Simulation summary

Within HISS, Mg$_{5}$O$_{2}$Te$_{3}$ [I$\bar{4}$m2] is found to have an average volume per atom of 22.3 A^3/atom.
Within LDA, ordered Sn$_{0.5}$Ge$_{0.3}$Si$_{0.2}$ [Cm] is found to have an average volume per atom of 26.6 A^3/atom.
AlSBr [P3m1] was studied in r2SCAN+rVV10, where its average volume per atom equals 21.9 A^3/atom.
ordered Sn$_{2.5}$Ge$_{0.5}$Si$_{2}$C [Cm] was studied in r2SCAN, where its average volume per atom equals 21.8 A^3/atom.
Within PET-MAD-S 1.6 (machine-learned potential), Mg$_{5}$CaSe$_{6}$ [C2/m] is found to have an average volume per atom of 21.5 A^3/atom.
Measurements on LiH (Fm-3m) find a volume of 8.16 Å³/atom (diffraction). Within BEEF-vdW, LiH [R3m] is found to have an average volume per atom of 8.2 A^3/atom.
Within PBEsol, CdNa$_{2}$GeSe$_{4}$ [I$\bar{4}$2m] is found to have an average volume per atom of 23.6 A^3/atom.
ScRh3B2 [P6/mmm] was studied in MS-PBEl, where its average volume per atom equals 12.6 A^3/atom.
Within r2SCAN+SOC, TlAgNa$_{2}$Cl$_{6}$ [R3] is found to have an average volume per atom of 25.1 A^3/atom.
GaNaGeO$_{4}$ [I$\bar{4}$] was studied in MS1, where its average volume per atom equals 14.3 A^3/atom.
Within r2SCAN+rVV10, NiCo$_{2}$YB [P4/mmm] is found to have an average volume per atom of 12.1 A^3/atom.
Ca$_{2}$Sr$_{2}$Sb$_{2}$S [I4/mmm] was studied in rev-vdW-DF2, where its average volume per atom equals 32.7 A^3/atom.
Within r2SCAN, ordered Ca$_{2}$SiSe$_{3.5}$S$_{0.5}$ [Pm] ((100)-plane biaxial strain: +1.6%) is found to have an average volume per atom of 26.2 A^3/atom.
As measured, Pt2Ta (Cmcm) has a volume of 15.90 Å³/atom (diffraction). Within PET-OMat-S (machine-learned potential), Pt$_{2}$Ta [Cmcm] (remark: doubtful) is found to have an average volume per atom of 16.4 A^3/atom.
Within r2SCAN, MgSnCu4 [F-43m] is found to have an average volume per atom of 14.2 A^3/atom.
MoTa$_{2}$Nb$_{3}$ [Amm2] was studied in r2SCAN+D3(BJ), where its average volume per atom equals 17.3 A^3/atom.
ZrSHCl [R3m] (uniaxial [1$\bar{1}$00] strain of +1.2%) was studied in rVV10, where its average volume per atom equals 17.4 A^3/atom.
Experiment gives ZrCr2 (Fd-3m) a volume of 15.65 Å³/atom (diffraction). alpha-ZrCr$_{2}$ was studied in HSE06, where its average volume per atom equals 14.7 A^3/atom.
Within r2SCANh, ordered RbCl$_{0.5}$Br$_{0.5}$ [P4/mmm] is found to have an average volume per atom of 38.9 A^3/atom.
Experiment gives CClN (Pmmn) a volume of 21.63 Å³/atom (diffraction). CClN [Pmmn] was studied in r2SCAN+D3(BJ), where its average volume per atom equals 19.6 A^3/atom.
Within r2SCAN, IrRu$_{2}$W [Cmcm] is found to have an average volume per atom of 14.1 A^3/atom.
Within r2SCAN, AuK$_{2}$Br$_{3}$Cl [Amm2] is found to have an average volume per atom of 33.0 A^3/atom.
As measured, PbBaF6 (R-3m) has a volume of 15.08 Å³/atom (diffraction). PbBaF$_{6}$ [R$\bar{3}$m] was studied in HSE06, where its average volume per atom equals 16.1 A^3/atom.
Within r2SCAN+D3(BJ), ordered In$_{0.5}$Ga$_{0.5}$Se$_{0.25}$S$_{0.5}$Te$_{0.25}$ [Cm] is found to have an average volume per atom of 26.9 A^3/atom.